Within PET-OMat-S (machine-learned potential), TaNb2W3 [C2/m] is found to have a mean atomic volume of 17.1 Å³/atom.
MnP-type CrP [Pnma] was studied in PBE, where its longest Cr–X distance (X = first-shell neighbor) equals 2.413 Å.
Within r2SCAN+D3(BJ), the magnesium cadmium zinc oxide MgCdZn₂O₄ [Amm2] ([010] axis strained uniaxially by +1.5%) is found to have a mean atomic volume of 13.4 Å³/atom.
the cesium copper fluoride Cs₂CuF₆ [Fm-3m] (ε_biax = -4.5% in the (001) plane, all other strains zero) was studied in PW91, where its total magnetic moment per atom equals 0.11 μB/atom.
Within PBE+D3(BJ), W₄S₇Se [P3m1] (strained +3.6% in shear between [1-100] and [0001]) (remark: doubtful: the k-points may have missed a band edge, or a crossing of bands) is found to have an electron effective mass m* of 0.55 m_e.
Within GFN1-xTB (tight binding), GeSi₇ [R3m] (biaxially strained by -0.75% in the (0001) plane) is found to have an electron effective mass m* of 0.33 m_e.
Ba₃Mg₂Bi₃ intermetallic [P-4m2] (P = 4.5 GPa) was studied in PET-OMat-S (machine-learned potential), where its mean atomic volume equals 34.2 Å³/atom.
When Cu (Fm-3m) is measured, the volume is 11.81 Å³/atom (diffraction). copper (Cu) was studied in PBEsol, where its mean atomic volume equals 11.3 Å³/atom.